DFT results

Task: estimate the r2SCAN+rVV10 result for CoCuAl<sub>6</sub>Te<sub>2</sub> in No. 99.
Answer: ΔE<sub>f</sub> -0.29 eV per atom

Task: estimate the r2SCAN+rVV10 result for Li2SrSiTe4 in I-42m, tetragonal.
Answer: mass density 4.48 g/cc, decomposition energy (negative if stable) -3 meV atom⁻¹ and cohesive energy 3.50 eV per atom

Q: What does r2SCAN+rVV10 give for AlS<sub>4</sub> in No. 141?
A: The net spin moment is 0.00 μB per atom.

Task: estimate the DFT (r2SCAN) result for Li<sub>2</sub>SrGeO<sub>4</sub> in No. 121.
Answer: max. k_t² 4.2 %, d<sub>33</sub>,max 6.9 pC/N, maximum longitudinal piezoelectric stress coefficient 0.72 C m⁻², largest transverse piezoelectric stress coefficient e<sub>31</sub>,f of a film clamped in plane 0.97 C m⁻², maximum piezoelectric voltage constant g<sub>33</sub> 83.3 mV m/N and maximum energy harvesting figure of merit e<sub>31</sub>,f²/ε 11.0 GPa

Task: estimate the DFT (r2SCAN) result for LaOs2Ge2 in I4/mmm.
Answer: mass density 11.69 g/cc, decomposition energy (negative if stable) 17 meV atom⁻¹, cohesive energy 6.05 eV per atom and electronic density of states at the Fermi level N(E<sub>F</sub>) 0.48 per eV per atom

Q: What does r2SCAN+rVV10 give for Th<sub>2</sub>Te<sub>5</sub> in No. 139?
A: The mass density is 8.22 g/cc, the decomposition energy (negative if stable) is 183 meV atom⁻¹, the cohesive energy is 4.69 eV per atom and the electronic density of states at the Fermi level N(E<sub>F</sub>) is 0.39 per eV per atom.

Task: estimate the DFT (r2SCAN) result for Nb5Ga13 in Cmmm.
Answer: net spin moment 0.00 μB per atom

Task: estimate the r2SCAN+rVV10 result for BeICl in I212121.
Answer: V/N 27.0 Å³ per atom

Task: estimate the DFT (r2SCAN) result for RbAg(IO3)4 in P1.
Answer: ΔE<sub>f</sub> -0.44 eV per atom

Q: What does self-consistent phonons (a learned potential corrected by PBEsol, on DFT's structure as the potential relaxed it when warm) give for NaMgAs in No. 129 (temperature: 300)?
A: The lowest static phonon frequency in the superlattice at room temperature (SCPH, PBEsol-corrected potential) is 37 cm⁻¹, the static ω<sub>min</sub> of the cell-doubling modes (SCPH, 300 K, PBEsol-corrected potential) is 37 cm⁻¹, the static frequency of the lowest zone-center optical phonon at room temperature (SCPH, PBEsol-corrected potential) is 81 cm⁻¹, the static SCPH frequency of the lowest Γ-point optical mode (when that mode is polar) at room temperature with a PBEsol-corrected potential is 81 cm⁻¹, the 300 K anharmonicity metric σ computed by SCPH with a machine-learned force field corrected to PBEsol is 0.25 and the V(300 K) from SCPH with a PBEsol-corrected MLIP is 23.26 Å³ per atom.
In experiments on NaMgAs (P4/nmm), the volume is 23.26 Å³/atom (diffraction).

Q: What does DFT-PBEsol give for CaNbVO6 in P1?
A: The ΔE<sub>f</sub> is -2.77 eV per atom.

Q: What does DFT (r2SCAN) give for MgPdGa in No. 62?
A: The bandwidth of hyperbolic dispersion is 0.00 eV, the chroma √(a*² + b*²) is 16, the lightness index L* is 85, the a* (+ red, − green) is -3, the b* value is 16 and the minimum plasma energy over polarizations is 4.28 eV.

Task: estimate the DFT (r2SCAN) result for Ra<sub>2</sub>MgPdH<sub>6</sub> in No. 225.
Answer: net spin moment 0.00 μB per atom

Q: What does PBEsol, from the optical spectrum give for CaGaSi in No. 187 (wavelength: 555, thickness: 10)?
A: The intraband plasma frequency is 4.55 eV.

Q: What does DFT-PBE give for Mn<sub>3</sub>ZnN in No. 221?
A: The ΔE<sub>f</sub> is -0.21 eV per atom.

Q: What does r2SCAN+rVV10 give for Rb<sub>2</sub>Na<sub>2</sub>BaP<sub>2</sub> in No. 11?
A: The net spin moment is 0.00 μB per atom.

Q: What does DFT (r2SCAN) give for TbAgTe2 in P-421m?
A: The V/N is 30.0 Å³ per atom.

Q: What does DD-RSH-CAM with spin-orbit coupling give for K<sub>2</sub>BeGeSe<sub>4</sub> in No. 121?
A: The theoretical difference between the lowest direct and fundamental band gaps (E<sub>dir</sub> − E<sub>g</sub>) in DD-RSH-CAM is 0.36 eV.

Task: estimate the DFT (r2SCAN) result for Co<sub>2</sub>Ni<sub>3</sub>B<sub>4</sub> in No. 71.
Answer: net spin moment 0.00 μB per atom

Task: estimate the r2SCAN+rVV10 result for NaCu<sub>4</sub>P<sub>2</sub> in No. 166.
Answer: net spin moment 0.00 μB per atom

Q: What does DFT (r2SCAN) give for LiSbPoO<sub>6</sub> in No. 149?
A: The ε<sub>∞</sub> is 3.96, the minimum optical vibrational frequency is 94 cm⁻¹, the frequency of the highest optical mode at the Γ point (LO–TO splitting included) is 661 cm⁻¹ and the Li vibrational wavenumber (in phase with its own images) is 181 cm⁻¹.

Q: What does PBEsol, for the best-conducting or the mean polarisation give for Nb<sub>3</sub>Te<sub>4</sub> in No. 221 (wavelength: 633, thickness: 10)?
A: The E<sub>pl</sub> of the lowest plasmon mode (best-conducting or average polarization) is 19.14 eV.

Q: What does DFT (r2SCAN) give for ScTiTaO<sub>6</sub> in No. 65?
A: The ΔE<sub>f</sub> is -3.40 eV per atom.

Task: estimate the DFT-PBEsol result for Ca<sub>2</sub>Cu<sub>3</sub>ZnSi<sub>4</sub> in No. 115.
Answer: net spin moment 0.00 μB per atom

Task: estimate the r2SCAN+rVV10 result for Ga<sub>2</sub>I<sub>3</sub> in No. 148.
Answer: V/N 37.4 Å³ per atom
Experiment gives Ga2I3 (P21/c) a volume of 37.40 Å³/atom (diffraction).

Task: estimate the DFT (r2SCAN) result for LiThGeH in No. 187.
Answer: V/N 16.2 Å³ per atom

Q: What does DFT-PBEsol give for ScRhPdPb in No. 119?
A: The ω<sub>ln</sub> is 11.0 meV and the electron–phonon coupling constant times mean square phonon energy is 70 meV².

Q: What does hybrid DFT (HSE06) give for stannite-type Cu2HgSnTe4?
A: The ΔE<sub>f</sub> is -0.28 eV per atom.

Q: What does DFT (r2SCAN) give for Ag<sub>2</sub>Nb<sub>3</sub>TeS<sub>6</sub> in No. 38?
A: The ΔE<sub>f</sub> is -0.97 eV per atom.

Q: What does HSE06+D3 give for NaCl-type KH?
A: The ΔE<sub>f</sub> is -0.31 eV per atom.
In experiments on it, the formation enthalpy is -57.82 kJ/mol, or -0.2996 eV/atom (B1, 298 K).

Q: What does r2SCAN+rVV10 give for Bi<sub>2</sub>MnTe<sub>4</sub> in No. 166?
A: The DOS effective mass of electrons m<sub>de</sub> is 1.05 m_0, the lightest principal electron mass is 0.31 m_0, the electron effective mass in the heaviest direction is 1.01 m_0, the energy of the next band above the CBM at the same k-point, relative to the CBM is 0.26 eV, the hole DOS mass is 0.69 m_0 and the effective hole mass m<sub>h</sub>* along the direction of smallest mass is 0.63 m_0.

Q: What does G₀W₀@r2SCAN give for TlAuCl<sub>4</sub> in No. 15 (start: r²SCAN)?
A: The lowest direct r2SCAN+G0W0 bandgap is 3.02 eV and the offset of the smallest direct gap above the band gap in G0W0 starting from r2SCAN is 0.00 eV.